DFT results

When HoNaO6Ti2 [Pmn2_1] is calculated with HSE06 (remark: 4f levels left out), the calculated min. direct gap is 4.16 eV and the calculated band-gap energy (incl. SOC) is 4.08 eV.
When AlLaO5Sr2 [P2_1/c] is calculated with an estimate of Ce³⁺'s light (r²SCAN+U ΔSCF and a learned potential's force constants), the estimated Ce³⁺ Stokes shift is 0.30 eV and the predicted full width at half maximum of each of the two Ce³⁺ emission sub-bands at room temperature is 221 meV.
When Cr27KS42 [P-3] is calculated with r²SCAN, the mean atomic volume is 19.7 Å³ per atom.
We ran r²SCAN+U on a neutral O-site vacancy (VO) in CoHfO3 [R-3] and found that its change in total cell magnetization due to one vacancy is 2 μ_B.
We ran r²SCAN on O6ScY3 [R-3] and found that its magnetic moment is 0.00 μ_B/atom.
When CoGeMnNi [P4/nmm] is calculated with r²SCAN, the max. atomic moment is 3.49 μ_B, the magnetization is 1.28 T, the magnitude of the spin polarisation P at the Fermi energy is 22 % and the ferromagnetic stabilization energy relative to the lowest competing magnetic order is 59 meV per magnetic atom. In experiments on CoGeMnNi (alloy, Fm-3m), the saturation moment per atom is 1.025 μB (5 K, magnetisation isotherm to 50 kOe).
We ran a learned potential, on slabs that it relaxed and DFT didn't on RuO2 [I4/m] and found that its ⟨γ⟩_Wulff (MLIP-relaxed slabs, not DFT-relaxed) is 1.16 J m⁻², its fractional contribution of the dominant facet family to the Wulff surface area, using MLFF-relaxed rather than DFT-relaxed slabs is 32 %, its equilibrium crystal shape (ECS) flatness (slabs relaxed by ML potential, not DFT) is 1, its Wulff shape elongation (MLIP-relaxed slabs, no DFT relaxation) is 1.37 and its ECS sphericity from MLFF-relaxed slabs without DFT relaxation is 0.93.
When orthorhombic YMnO3 [Pnma] is calculated with r²SCAN+U, the ρ is 5.60 g/cc and the formation energy with respect to competing phases is 7 meV/atom. When YMnO3 (hexagonal, P63cm) is measured, the density is 5.14 g/cm³ (single crystal).
When Bi2GeO5 [Cmc2_1] is calculated with HSE06, the calculated min. direct gap is 3.86 eV and the calculated band-gap energy (incl. SOC) is 3.48 eV. In experiments on Bi2GeO5 (orthorhombic, Cmc21), the optical gap is 3.35 eV (powder, nanostructure, from absorption edge near 370 nm, nanosheet microflowers, UV-vis diffuse reflectance).
When WRu2Zn [Fm-3m] is calculated with PBEsol, the shear modulus μ is 120 GPa and the Young modulus is 316 GPa.
We ran HSE06 on Bi6MoO12 [R-3] and found that its calculated min. direct gap is 2.98 eV.
We ran HSE06 on As17H17S23 [P1] and found that its calculated E_g is 2.81 eV.